Ge<sub>2</sub>SbAuTe<sub>5</sub> in P3m1, trigonal | GGA-PBE | calculated energy gap 0.00 eV
K<sub>4</sub>Na<sub>4</sub>O<sub>2</sub>ICl<sub>3</sub> in Amm2, orthorhombic | GGA-PBEsol (remark: doubtful: it relaxed to a cell whose proportions differ from the given one's by over 8%) | calculated energy gap 1.26 eV
Ta<sub>2</sub>NbN<sub>3</sub>(10-10) slab in P-62m, hexagonal, 8.9 Å thick film | GGA-PBE | calculated energy gap 0.00 eV
In<sub>2</sub>SeS in R3m, rhombohedral, ultrathin sheet, 4-layer stack | BLYP+D3 | calculated energy gap 0.37 eV
GaAlS<sub>3</sub>(100) slab in C2/m, monoclinic, 15.1 Å thick film | RPBE | calculated energy gap 1.65 eV
TiO<sub>2</sub> (titania) in Pnma, orthorhombic, (010) slab, 5.7 Å thick film | HSE | calculated energy gap 5.00 eV; vs expt.: bulk TiO2 (tetragonal): band gap 3.05 eV
HfZrSe4 in C2/m | PBE0@PBE (remark: doubtful: the step to a band edge, which was taken from another method's bands, may not hold here) | calculated energy gap 1.51 eV
chalcopyrite LiInSe2 in I-42d | HSE06@PBE | calculated energy gap 2.48 eV; vs expt.: LiInSe2 (orthorhombic, Pna21): band gap 2.86 eV (direct)
CsAsF<sub>6</sub> (caesium hexafluoroarsenate) in R-3, rhombohedral, (11-20) slab, 7.4 Å thick film | r²SCAN | calculated energy gap 6.70 eV
AgGaSbCl in R3m, (11-20) surface, 4.4 Å film | PBE+rVV10L | calculated energy gap 2.04 eV
ScNbO4 in I41/a | GGA-PBEsol | calculated energy gap 3.31 eV; vs expt.: ScNbO4 (monoclinic wolframite-type, P2/c): band gap 4.8 eV (powder, UV-vis diffuse reflectance)
Bi<sub>3</sub>SbTe<sub>6</sub> in Pm, monoclinic, ultrathin sheet, 1L | HSE | calculated energy gap 1.34 eV
molybdomenite (lead(II) selenite), ultrathin sheet, 1L | HSE06@PBE | calculated energy gap 4.87 eV; vs expt.: bulk PbSeO3 (P21/m): band gap 3.17 eV
CsAuO in I4/mmm, tetragonal | HSE06@PBE | calculated energy gap 2.57 eV
Zn<sub>2</sub>SeTe(11-20) slab in P3m1, trigonal, 8.4 Å thick film | HSE06@PBE | calculated energy gap 2.62 eV; vs expt.: bulk ZnSe0.5Te0.5 (alloy, F-43m): band gap 2.3 eV
FeCoSi<sub>4</sub> in R-3m, rhombohedral | GGA-PBEsol | calculated energy gap 0.00 eV